DFT results

[CHGNet 0.3.0 (machine-learned potential)] TaAu in P4/mmm, lattice fixed to that of AuCu (remark: without LO-TO splitting): highest zone-center phonon frequency = 215 cm⁻¹
[PBE] TiO2 in P3_221: theoretical band gap = 3.3 eV [observed: TiO2 (phase not stated): band gap 3.2 eV]
[PBEsol] GeC in P3m1: static dielectric constant = 11
[PBE0@PBE] MgS in F-43m: theoretical smallest direct gap = 5.211 eV
[MS2] Y2Tl2S3O in Pm, lattice fixed to that of K2Y2S3O: theoretical band gap = 1.5 eV
[PBE] B2 AlNi in Pm-3m: volume = 12 Å³ per atom [observed: volume 11.96 Å³/atom (diffraction)]
[r2SCAN] ordered W0.5Mo0.5O3, two-dimensional crystal, biaxial in-plane strain ε = +3% (remark: doubtful): electron affinity = 7.1 eV
[PBE] Mn3NiLi2O8 in R-3m (remark: not the ground state): lattice constant a = 5.770 Å, lattice constant c = 14.50 Å, density = 4.354 g/cm³, mean distance to the nearest neighbour = 1.929 Å
[PBEsol] AlGaS3 in R-3: elastic constant C33 = 169.5 GPa, elastic constant C44 = 30.94 GPa, hole mass (harmonic mean over directions) = 0.601 m_e
[PBE] Hf2Ta2CN3 in P-6m2: density = 13.89 g/cm³, mean distance to the nearest neighbour = 2.234 Å, lattice constant a = 3.150 Å, lattice constant c = 10.75 Å, mean distance from the Hf site to its 6 nearest neighbours = 2.265 Å
[r²SCAN+D3(BJ)] K2SrH2Cl2 in P4/mmm, at 4 GPa: volume = 24 Å³ per atom
[revPBE] β-Sn3N4 in P63/m: lowest optical phonon at the zone centre (negative if imaginary) = -82.27 cm⁻¹
[HSEsol] BaCu2SnSe4 in Ama2, -3% biaxial strain in the (001) plane: theoretical smallest direct gap = 1.330 eV [observed: unstrained BaCu2SnSe4 (Ama2): band gap 1.72 eV (powder)]
[PBE] InAl2P3 in Cmc21: theoretical band gap = 1.8 eV
[LDA] Lu in P63/mmc: volume = 26 Å³ per atom [observed: volume 29.69 Å³/atom (diffraction)]
[SevenNet-l3i5 (machine-learned potential)] W2GeSiO8 in Cmm2: lowest optical phonon at the zone centre (negative if imaginary) = 129.3 cm⁻¹